{"compound": "VFeP₂S₆", "space_group": "C2, #5", "system": "at a pressure of 1 GPa", "method": "DFT-HSE06", "net magnetic moment [μB/atom]": 0.1}
{"compound": "CrVHfN3", "space_group": "I4mm", "method": "DFT-PBEsol", "remark": "doubtful", "net magnetic moment [μB/atom]": 0.2}
{"compound": "Hf₅CrSb₉", "space_group": "P4/n, #85", "method": "DFT-PBE", "net magnetic moment [μB/atom]": 0.0}
{"compound": "LiCdFeF6", "space_group": "P-31c", "method": "DFT-r2SCAN", "net magnetic moment [μB/atom]": 0.0}
{"compound": "RuOs", "space_group": "Cmmm, #65", "method": "WC", "net magnetic moment [μB/atom]": 0.5}
{"compound": "TiMoS₂Te₂", "space_group": "P6̄m2, #187", "method": "DFT (LDA)", "net magnetic moment [μB/atom]": 0.0}
{"compound": "O3-LiNiO₂", "method": "SCAN", "net magnetic moment [μB/atom]": 0.2}
{"compound": "Co₃Pd₅Ni₂", "space_group": "P3m1, #156", "system": "at a pressure of 7.5 GPa", "method": "DFT-r2SCAN", "net magnetic moment [μB/atom]": 0.9}
{"compound": "FeCo₄Ni₃", "space_group": "P4̄m2, #115", "method": "DFT-PBE", "net magnetic moment [μB/atom]": 1.4}
{"compound": "Mn₃GaN", "space_group": "Pm3̄m, #221", "method": "DFT-PBEsol", "net magnetic moment [μB/atom]": 0.6}
{"compound": "PdNi3", "space_group": "C2/m", "system": "+2.4% uniaxial strain along [001], other dimensions held", "method": "revPBE", "net magnetic moment [μB/atom]": 0.6, "measured": "unstrained Ni0.75Pd0.25 (alloy, Fm-3m): saturation moment per atom 0.59 μB"}
{"compound": "Pb₂TiRuO₆", "space_group": "I4/m, #87", "system": "+1.6% uniaxial deformation along [001], cell otherwise fixed", "method": "DFT-PBEsol", "net magnetic moment [μB/atom]": 0.2}
{"compound": "Pd₃Fe", "space_group": "Pm3̄m, #221", "system": "cell parameters taken from Co₃Fe", "method": "SCAN", "net magnetic moment [μB/atom]": 1.1, "measured": "unstrained Pd3Fe (Cu3Au type, Pm-3m): saturation moment per atom 1 μB (approximate value)"}
{"compound": "V₃ReS₆Se₂", "space_group": "P3m1, #156", "method": "PBE+D3(BJ)", "net magnetic moment [μB/atom]": 0.1}
{"compound": "ZrNiB", "space_group": "Pmmn", "method": "DFT-PBE", "net magnetic moment [μB/atom]": 0.0}
{"compound": "MnSe2", "space_group": "Pa-3", "method": "DFT (LDA)", "remark": "not the ground state", "net magnetic moment [μB/atom]": 0.3, "measured": "MnSe2 (P-3m1): saturation moment per atom 1.3 μB (monolayer, film, approximate, MBE-grown on GaSe-seeded GaAs)"}
{"compound": "IrCo3", "space_group": "Pmm2", "method": "DFT-r2SCAN", "net magnetic moment [μB/atom]": 1.5}
{"compound": "MnPtPdNi", "space_group": "Pmmm, #47", "system": "cell parameters taken from MnCoPdNi", "method": "DFT (LDA)", "net magnetic moment [μB/atom]": 1.0}
{"compound": "Mn₂HgSn", "space_group": "Pmmm, #47", "method": "DFT-PBE", "net magnetic moment [μB/atom]": 0.0}
{"compound": "Fe6CoPt", "space_group": "P4/mmm", "system": "-2% uniaxial strain along [110]", "method": "DFT-PBE", "net magnetic moment [μB/atom]": 2.3}
{"compound": "RuIr₄Co₃", "space_group": "P2, #3", "system": "sheared by +2.25% between the [001] and [010] axes", "method": "DFT-PBE", "net magnetic moment [μB/atom]": 0.6}
{"compound": "CoNiO₃", "space_group": "R3̄, #148", "system": "under biaxial strain of -4.5% in the (0001) plane", "method": "DFT-PBEsol", "net magnetic moment [μB/atom]": 0.2}
{"compound": "Ba2LaRuO6", "space_group": "P-1", "system": "+2% uniaxial strain along [100], other dimensions held", "method": "WC", "net magnetic moment [μB/atom]": 0.3}
{"compound": "Fe2IrPd", "space_group": "P4/mmm", "method": "DFT-PBE", "net magnetic moment [μB/atom]": 0.0}